First-principles data

NaAg2TlSe2 (P-3m1), (11-20) surface, 11.1 Å film
functional: DFT-PBEsol
electron affinity: 4.10 eV

monoclinic AgGaTe2(010) surface (P2_1/c), thickness t = 8.2 Å
functional: DFT (LDA)
remark: doubtful: it includes the strain energy of another functional's geometry
surface energy: 0.35 J/m²

monoclinic Y2ZnSn(010) surface (P2_1/m), thickness t = 4.2 Å
functional: DFT-PBEsol
density of states within about 0.2 eV of the Fermi level: 1.345 states/eV per atom

orthorhombic Zr3ZnO(110) surface (Cmcm), thickness t = 9.7 Å
functional: DFT (LDA)
density of states within about 0.2 eV of the Fermi level: 0.991 states/eV per atom

La4Pd4Zn3Sn (Pm)
functional: rev-vdW-DF2
remark: doubtful: it includes the strain energy of another functional's geometry
energy of mixing from LaPdZn and LaPdSn in the Pnma structure: 11.01 meV/atom

CdIn2O4 (I41/amd), Te substituting for Cd, 1 in 4
functional: DFT (LDA)
calculated widest gap near the Fermi level: 0.969 eV
calculated gap between filled and empty levels: 0.000 eV

NpRu2Si2 (I4/mmm), (100) surface, 6.2 Å film
functional: DFT-PBEsol
mean distance to the nearest neighbour: 2.482 Å
distance between the film's outermost nuclei: 4.165 Å
shortest distance between two atoms: 2.287 Å

MnP-type PdSi, As_Pd, 1 of 16 replaced
functional: r²SCAN+SOC
density of states within about 0.4 eV of the Fermi level: 0.302 states/eV per atom

tetragonal Mg6VZnO8 (P4/mmm), Va_O⁰ (next to 5 Mg and 1 V), supercell of 32 atoms
functional: DFT-PBEsol
density of states within about 0.4 eV of the Fermi level: 0.062 states/eV per atom
spin polarisation near the Fermi level: 86.29 %
net spin moment of the cell: 5.998 μB
largest spin moment on one atom: 2.274 μB

orthorhombic TiNiCu4Al2 (Pmmm), Ni_Ti⁰, supercell size: 32 atoms, reference: pure elements
functional: SevenNet-0 (machine-learned potential)
remark: doubtful: it relaxed to a cell whose proportions differ from the given one's by over 8%
formation energy: 0.23 eV

monoclinic Cd2SnBr6 (C2/m)
functional: HSE06+D3
volume: 32.0 Å³ per atom

cubic LiInRh4O8 (F-43m), v_O⁰ (next to 1 In and 3 Rh), supercell of 28 atoms
functional: DD-r²SCANH
calculated widest gap near the Fermi level: 2.055 eV
calculated gap between filled and empty levels: 2.055 eV

1T-PtSe2 (P-3m1), Mg_Pt, with 16.7% magnesium
functional: r²SCAN+D3(BJ)
density of states within about 0.4 eV of the Fermi level: 0.293 states/eV per atom

BaSrPt (P3m1), (11-20) surface, 11.0 Å film
functional: DFT-r2SCAN
calculated band gap: 0.00 eV

orthorhombic Y2Se2Te(010) surface (Immm), thickness t = 8.4 Å
functional: HSE12
calculated band gap: 2.66 eV

orthorhombic NbRu5(100) surface (Cmmm), thickness t = 3.8 Å
functional: optB88-vdW
remark: doubtful: it includes the strain energy of another functional's geometry
surface energy: 3.04 J/m²

tetragonal Y2VAsO8 (I-4m2)
functional: WC
volume: 13.2 Å³ per atom

trigonal ordered Ga0.75Al0.25Se (P3m1), I_Se (site 5 of 8), 1 of 24 replaced
functional: SevenNet-l3i5+D3(BJ) (machine-learned potential)
substitution energy: 0.20 eV

monoclinic InSe2 (C2/m)
functional: HSE03
calculated smallest direct gap: 1.153 eV

hexagonal ScVB4 (P6/mmm)
functional: DFT-HSE06
remark: doubtful: it includes the strain energy of another functional's geometry
formation energy: -0.90 eV per atom

monoclinic PbGeAs4Te8 (Cm)
functional: rev-vdW-DF2
volume: 29.2 Å³ per atom

orthorhombic MoCo2 (Cmcm)
functional: DFT-PBEsol
volume: 11.6 Å³ per atom

tetragonal Mg2CuInS4 (I-42m)
functional: DFT-PBEsol
lowest optical phonon at the zone centre (negative if imaginary): 80.54 cm⁻¹

orthorhombic WSTe (Pmma), isolated sheet, 3 ML
functional: PET-OMAD-S+D3(BJ) (machine-learned potential)
cleavage energy: 0.96 J/m²

epsilon-InSe, isolated sheet, 2 ML
functional: r²SCAN+D3(BJ)
cleavage energy: 0.25 J/m²

tetragonal ordered CdS0.25Se0.5Te0.25(100) surface (I-42m), thickness t = 15.3 Å
functional: PET-OMAD-S (machine-learned potential)
remark: doubtful: the cell's symmetry or starting geometry may have kept it from a lower structure
surface energy: 0.65 J/m²

tetragonal MgRh2Pt (P4/mmm), Cd_Mg, 1 of 8 replaced
functional: vdW-DF2
density of states within about 0.4 eV of the Fermi level: 0.861 states/eV per atom

tetragonal NbPt2 (I4/mmm)
functional: PBEsol+DMFT
largest lasting moment of a d shell in the paramagnet: 0.091 μB
largest instantaneous moment of a d shell: 1.685 μB
mass enhancement of the quasiparticles: 1.074

β-CuAlCl4, Te_Cl (site 1 of 4), 1 of 16 replaced
functional: DFT-HSE06
calculated widest gap near the Fermi level: 2.527 eV
calculated gap between filled and empty levels: 1.585 eV
net spin moment of the cell: 1 μB
largest spin moment on one atom: 0.544 μB
measured: undoped CuAlCl4 (P-42c): optical gap = 4.39 eV (powder, diffuse reflectance)

trigonal InGa2Al3P6 (P3m1), Ga_P⁰ (next to 4 Ga), supercell size: 48 atoms, reference: pure elements
functional: MACE-MPA-0 (machine-learned potential)
formation energy: 1.51 eV

LiPoO2Br (P21/m), (010) surface, 8.2 Å film
functional: r²SCAN+rVV10
electron affinity: 3.43 eV

rhombohedral Sb2Se2Te (R-3m), Fe_Sb, 1 of 14 replaced
functional: evGW0@r²SCAN
calculated widest gap near the Fermi level: 0.739 eV
calculated gap between filled and empty levels: 0.739 eV